When the point defect Seᵢ× in Cd₁₀SSe₉ (P1, no. 1) (vs. pure elements, 40 atoms/cell) is calculated with r2SCAN (remark: doubtful: it includes the strain energy of another functional's geometry), the E_form is 1.79 eV.

We ran PET-OMAD-S (machine-learned potential) on a neutral Al-on-Cu antisite in CuSb2AlTe5 (P3m1) (36-atom cell, from the pure elements) (remark: doubtful: it includes the strain energy of another functional's geometry) and found that its E_form is -0.66 eV.

We ran PET-MAD-S 1.6 (machine-learned potential) on a (112̄0)-oriented GeSeSn₄Te₄ surface (R3m, no. 160) (slab thickness = 4.3 Å) and found that its surface energy σ is 0.19 J m⁻².

We ran PBE on GeSn (P6₃/mmc, no. 194) and found that its density of states N(E) averaged over approximately EF ± 0.2 eV is 0.520 states/eV per atom and its Fermi velocity averaged over the Fermi surface is 9.757 10⁵ m/s.

We ran r2SCAN on LuGa3 (Pm-3m) and found that its V/N is 18.1 Å3/atom. In experiments on it, the volume is 18.11 Å³/atom (diffraction).

When a sheet of HfNbS4 (P2/m) (4 layers) is calculated with rev-vdW-DF2, the work function φ is 5.70 eV.

We ran PET-OMat-S (machine-learned potential) on AlGaInN₃ (P3m1, no. 156) and found that its V/N is 12.8 Å3/atom.

When a sheet of In4Te2SeS (Cm) (1 layer) is calculated with HSE06 (remark: doubtful), the ionization energy is 5.61 eV.

We ran PBE on the point defect Nb_Re (next to 3 As, 3 Re and 3 S) in As₆Re₄S₃ (R3m, no. 160) (sublattice concentration 1/8) (remark: doubtful: it includes the strain energy of another functional's geometry) and found that its substitutional energy is -0.44 eV.

When an isolated sheet of CoNbTe₂ (P2₁/c, no. 14) (1 ML) is calculated with PBE+D3(BJ), the formation energy is -0.25 eV per atom.

We ran HSE06 on a (010)-oriented Hg₂S₄SeZn₃ surface (Imm2, no. 44) (slab thickness = 7.9 Å) and found that its theoretical minimum vertical band gap is 1.904 eV.

We ran r2SCAN on the point defect V_Ta× (next to 4 Ge, 2 Si and 6 Ta) in GeSiTa₂ (Pmm2, no. 25) (supercell size: 32 atoms) and found that its density of states N(E) averaged over approximately EF ± 0.4 eV is 0.467 states/eV per atom.

When chalcopyrite cadmium silicon arsenide is calculated with r2SCAN+D3(BJ) (remark: doubtful: it includes the strain energy of another functional's geometry), the formation energy is -0.19 eV per atom. Measurements on it find a formation enthalpy of -74.5 kJ/mol.

When TiV3Mn4B4 (Amm2) is calculated with PBEsol, the formation energy is -0.53 eV per atom.

We ran SCAN on AlGaIn₂S₆ (R3, no. 146) and found that its theoretical energy band gap is 1.16 eV.

When a (112̄0)-oriented Ca₄Sb₂Se surface (P6̄m2, no. 187) (slab thickness = 9.9 Å) is calculated with PBEsol, the surface energy σ is 0.46 J m⁻².

When the point defect Ni_Fe in Fe (iron) (I4/mmm, no. 139) (12.5% Ni-doped, under +3% (001) epitaxial strain) is calculated with r2SCAN, the density of states N(E) averaged over approximately EF ± 0.4 eV is 0.625 states/eV per atom, the electron spin polarization in an energy window around EF is -57.25 %, the total magnetic moment per cell is 19.8 Bohr magnetons and the largest local magnetic moment (spin contribution) is 2.842 Bohr magnetons.

When the point defect Ge_Si× (site 1 of 2) in GeN₈Si₅ (I4̄, no. 82) (supercell size: 28 atoms) is calculated with PBE0@PBE, the theoretical largest gap near EF is 5.894 eV and the theoretical HOMO-LUMO gap is 5.894 eV.

We ran PBEsol on face-centered cubic palladium and found that its K0 is 206 GPa. Experimentally, Pd (Fm-3m) has a bulk modulus of 176 GPa (cast).

When the (100) surface of TiNiSi2 (Pmn21) (7.6 Å film) is calculated with r2SCAN+rVV10, the work function φ is 4.39 eV.

We ran PET-MAD-S 1.6 (machine-learned potential) on LaSbTe (P4/nmm) and found that its formation energy is -1.50 eV per atom.

When the point defect Si_Ga in CuPt-ordered As₂GaIn (in-plane biaxial strain of +0.8%, (0001) orientation (pseudocubic {111}), 1-in-7 substitution) is calculated with PBE, the unit-cell edge length a is 4.257 Å, the unit cell dimension c is 20.65 Å, the average nearest-neighbor distance at the 4-coordinate dopant site is 2.472 Å and the volume change per atom is -0.083 %.

When a (100)-oriented Ag₂CoSn surface (P4/nmm, no. 129) (slab thickness = 4.1 Å) is calculated with optB88-vdW, the theoretical energy band gap is 0.00 eV.

When a neutral Al-on-As antisite (next to 1 Al and 3 B) in BAl3P2As2 (P3m1) (32-atom cell) is calculated with r2SCAN (remark: doubtful: the moment doesn't fit the electron count, so bands are partly filled on this k-mesh), the total magnetic moment per cell is 1.669 Bohr magnetons and the largest local magnetic moment (spin contribution) is 0.100 Bohr magnetons.

When HfNb₂O₈V (Pmmm, no. 47) is calculated with PBEsol (remark: doubtful: the cell and its end members may not have kept one structure), the mixing energy relative to HfV₃O₈ and HfNb₃O₈ in the Pmmm structure is -36.05 meV atom⁻¹.

We ran PET-OMat-S (machine-learned potential) on MnTe (manganese telluride) (Fm3̄m, no. 225) (remark: not the ground state) and found that its V/N is 23.9 Å3/atom. When MnTe (P63/mmc) is measured, the volume is 26.62 Å³/atom (diffraction).

When a (001)-oriented Pd₂S₃Te surface (P2₁, no. 4) (slab thickness = 6.2 Å) is calculated with PET-OMat-S (machine-learned potential) (remark: doubtful: the cells may differ in a second way, such as a distortion that only some of them made, so their differences needn't come from the stated change), the surface energy σ is -0.06 J m⁻².

We ran r2SCAN on a (001)-oriented MoN₂O₂Ti surface (C2/m, no. 12) (slab thickness = 12.6 Å) (remark: doubtful: it includes the strain energy of another functional's geometry) and found that its surface energy σ is 0.71 J m⁻².

We ran HSE06@PBE on a sheet of SnPtS2Se2 (P2/m) (2 layers) and found that its ionization energy is 6.33 eV.

We ran revPBE on a (010)-oriented IrMoO₅ surface (Amm2, no. 38) (slab thickness = 7.9 Å) (remark: doubtful: it includes the strain energy of another functional's geometry) and found that its surface energy σ is 0.44 J m⁻².

We ran MACE-MPA-0 (machine-learned potential) on MoNTi (I4̄m2, no. 119) and found that its K0 is 201 GPa.

We ran r2SCAN on the (010) surface of SnGeSi4 (Imm2) (18.0 Å film, hydrogen-capped) and found that its ionization energy is 4.22 eV.